DFT results

When Mg₃Sb₂ (trimagnesium diantimonide) [No. 167] is calculated with r2SCAN+rVV10, the average volume per atom is 27.2 Å3/atom. Experimentally, Mg3Sb2 (P-3m1) has a volume of 26.18 Å³/atom (diffraction).
When BaSr2Mg2In2 [R-3m] is calculated with r2SCAN meta-GGA, the average volume per atom is 36.2 Å3/atom.